Calculated properties

tetragonal Rh3CuIn4 (P4/mmm, tetragonal) by MACE-MPA-0 (machine-learned potential) -> elastic stiffness coefficient c44 56.32 GPa, isotropic Poisson ratio (VRH) 0.383, aggregate compressional wave velocity VP 4.008 km s⁻¹, aggregate shear-wave velocity VS 1.745 km s⁻¹, ΘD (elastic) 228.2 K
trigonal Cs3AgMoWO8 (P3m1, trigonal) by AM05 -> V/N 20.0 Å3/atom
tetragonal lanthanum vanadate (I41/amd, tetragonal), +3% uniaxial deformation along [001] by DFT (PBEsol) -> lattice parameter a 7.356 Å, cell length c 6.688 Å, density 4.659 g cm⁻³, average nearest-neighbor distance 1.838 Å, shortest V nearest-neighbour distance 1.719 Å, maximum distance from V to its first-shell neighbors 1.719 Å [experiment: unstrained LaVO4 (I41/amd): a = 7.457, c = 6.548 Å (powder)]
tetragonal ZnIn2SnP4 (I-42m, tetragonal) by PET-OMat-S (machine-learned potential) -> incompressibility 61 GPa
orthorhombic VRu2 (Immm, orthorhombic), (100) biaxial strain, ε = +1.6% by r2SCAN meta-GGA -> density of states within about 0.2 eV of the Fermi energy 1.297 states/eV per atom, mean Fermi speed 3.345 10⁵ m/s, strain energy Es 9.497 meV/atom, ⟨σ∥⟩ (tension positive) 7.248 GPa
monoclinic ZrWTi2Si4 (Pm, monoclinic) by r2SCAN+SOC -> formation energy per atom -0.60 eV/atom
monoclinic NaCd2AlSe3S (Cm, monoclinic) by r2SCAN meta-GGA -> average high-frequency dielectric constant 5.113, orientationally averaged refractive index in the long-wavelength limit 2.261
rhombohedral CdZn4Se4Te (R3m, rhombohedral), at 1.5 GPa by r2SCAN meta-GGA -> volume change -2.445 %
WZr3C4 (Amm2) by PET-OMAD-S (machine-learned potential) -> incompressibility 172 GPa
Mg2ZnC3N6 (C2/m), at 16 GPa by r2SCAN meta-GGA -> V/N 9.3 Å3/atom
trigonal VTaNbC3 (P-3m1, trigonal) by PET-OMat-S (machine-learned potential) -> elastic stiffness coefficient c44 203.3 GPa, isotropic Poisson ratio (VRH) 0.243, aggregate compressional wave velocity VP 7.499 km s⁻¹, aggregate shear-wave velocity VS 4.367 km s⁻¹, ΘD (elastic) 656.7 K
cubic perovskite strontium metasilicate, at 5 GPa by r2SCAN meta-GGA -> lattice parameter a 3.632 Å, density 5.672 g cm⁻³, average nearest-neighbor distance 1.967 Å, shortest Sr nearest-neighbour distance 2.568 Å, maximum distance from Sr to its first-shell neighbors 2.568 Å, volume change -2.064 % [experiment: SrSiO3 (hexagonal SrSiO3) at ambient pressure: density = 3.65 g/cm³ (single crystal)]
orthorhombic InGaBAs3 (Imm2, orthorhombic) by LMBJ -> me* 0.11 m_e
triclinic CsTlAg2Br3Cl (P1, triclinic) by SOGGA -> me* 1.98 m_e
rhombohedral ScGaN2 (R-3m, rhombohedral), +0.8% uniaxial deformation along [11-20] by SCAN+rVV10 -> V/N 10.4 Å3/atom
monoclinic Mn2Fe2PdPt (P2/m, monoclinic), same cell size and shape as Mn2Fe2PdNi by PBEsol+DMFT -> largest local d moment surviving at long times in the paramagnet 3.423 μB, largest instantaneous d-shell magnetic moment 3.618 μB
orthorhombic Al3GaPAsSb2 (Amm2, orthorhombic) by DFT (PBEsol) -> V/N 25.1 Å3/atom
tetragonal magnesium indium selenide (I-4, tetragonal) by r2SCAN meta-GGA -> V/N 28.9 Å3/atom
orthorhombic BaCaBeSb2 (Cmc21, orthorhombic) by r2SCANh+SOC -> theoretical direct gap Eg,dir 0.931 eV
B3AlAsSb3 (P3m1) by r2SCAN+SOC -> V/N 19.4 Å3/atom
Y2ScAg (P4mm) by PET-OMat-S (machine-learned potential) -> VRH shear modulus G 19.85 GPa, E_Hill 52.16 GPa, elastic stiffness coefficient c11 68.34 GPa, elastic stiffness coefficient c12 31.14 GPa, elastic stiffness coefficient c13 41.79 GPa, elastic stiffness coefficient c33 54.17 GPa
monoclinic CsKAg2ZrS4 (P2, monoclinic), (010) biaxial strain, ε = +2.4% by r2SCAN meta-GGA -> frequency of the lowest Γ-point optical mode (negative values denote imaginary frequencies) 16.45 cm-1, average high-frequency dielectric constant 4.168, orientationally averaged refractive index in the long-wavelength limit 2.042
orthorhombic IrPSe (Pmn21, orthorhombic) by r2SCAN meta-GGA -> formation energy per atom -0.71 eV/atom
tetragonal TaSb2N3 (P4/mmm, tetragonal) by MACE-MPA-0 (machine-learned potential) -> frequency of the lowest Γ-point optical mode (negative values denote imaginary frequencies) -269.2 cm-1
tetragonal Hf3Ru2Cu (P4/mmm, tetragonal) by SOGGA -> density of states within about 0.2 eV of the Fermi energy 0.509 states/eV per atom
rhombohedral Ra2LaBiO6 (R-3, rhombohedral) by r2SCAN meta-GGA -> formation energy per atom -2.55 eV/atom
WC-type zirconium monosulfide by DFT (PBEsol) -> V/N 17.3 Å3/atom [experiment: ZrS (P4/nmm): volume = 19.88 Å³/atom (diffraction)]
tetragonal Ta2AgPt5 (P4/mmm, tetragonal) by SevenNet-0 (machine-learned potential) -> frequency of the lowest Γ-point optical mode (negative values denote imaginary frequencies) 46.70 cm-1
tetragonal Sr4GeSe5 (I4, tetragonal) by r2SCAN meta-GGA (remark: doubtful) -> harmonic average of the effective mass of holes over crystal directions 0.957 m_e
Ti3S2Se3Te (P3m1), +1.8% shear strain between [11-20] and [1-100] by r2SCAN+rVV10 (remark: without LO-TO splitting) -> highest optical phonon frequency at Γ 357 cm-1
trigonal PdNi2InSb (P3m1, trigonal) by r2SCAN meta-GGA -> V/N 16.4 Å3/atom
orthorhombic CuVO3 (Cmcm, orthorhombic) by r2SCAN meta-GGA -> frequency of the lowest Γ-point optical mode (negative values denote imaginary frequencies) -101.2 cm-1